Y2Ge2O7 (P43212): theory against experiment

### Lattice constant a
| source | value | notes |
|---|---|---|
| lab | 6.802 Å | 295 K, diffraction |
| lab | 6.803 Å | powder X-ray diffraction |
| lab | 6.804 Å | diffraction |
| lab | 6.806 Å | Er2Ge2O7 type, X-ray powder diffraction |
| HSE06 | 6.81 Å | calculated |
| r²SCAN | 6.814 Å | calculated |

### Volume
| source | value | notes |
|---|---|---|
| lab | 13.01 Å³/atom | 295 K, diffraction |
| lab | 13.02 Å³/atom | diffraction |
| r²SCAN | 13.1 Å³/atom | calculated |
| HSEsol | 12.77 Å³/atom | calculated |
| r²SCAN+D3(BJ)-ATM | 13.02 Å³/atom | calculated |
| PBEsol | 13 Å³/atom | calculated |
| r²SCAN0 | 12.89 Å³/atom | calculated |
| r²SCAN+rVV10 | 12.99 Å³/atom | calculated |
| MACE-MPA-0 (machine-learned potential) | 13.48 Å³/atom | calculated |
| HSE06 | 13.07 Å³/atom | calculated |
| SevenNet-0+D3(BJ) (machine-learned potential) | 13.28 Å³/atom | calculated |

### Lattice constant c
| source | value | notes |
|---|---|---|
| lab | 12.376 Å | diffraction |
| lab | 12.374 Å | powder X-ray diffraction |
| lab | 12.37 Å | Er2Ge2O7 type, X-ray powder diffraction |
| lab | 12.376 Å | 295 K, diffraction |
| HSE06 | 12.4 Å | calculated |
| r²SCAN | 12.41 Å | calculated |